Computed values

HSE06@PBE predicts that CuAu-ordered GaAlAs2 (P-4m2) (+1.6% uniaxial strain along [001]) has a calculated band-gap energy of 1.72 eV.
PBEsol on HSE06 bands + spin-orbit coupling predicts that Al1 B2 N2 P1 (P3m1) has a hole mobility perpendicular to the c axis at 300 K of 123.0 cm²/Vs, a hole mobility along the c axis at 300 K of 1.049 cm²/Vs, an average hole mobility in the strained plane at 300 K of 123.0 cm²/Vs and a component of the hole mobility tensor normal to the strained plane at 300 K of 1.049 cm²/Vs.
GGA-PBEsol predicts that zircon-type LuVO4 (at 3 GPa) has an elastic stiffness c33 of 335.6 GPa, an elastic stiffness c44 of 47.86 GPa, a ν_VRH of 0.343, a longitudinal wave speed c_L in a polycrystal of 6.079 km/s, a transverse wave speed c_T in a polycrystalline solid of 2.969 km/s and a Debye temperature from elastic wave velocities of 428.4 K.
As measured, Na2Se (Fm-3m) has a volume of 26.31 Å³/atom (diffraction). GGA-PBEsol predicts that antifluorite Na2Se (Fm-3m) has a cell volume per atom of 26.0 Å³ per atom.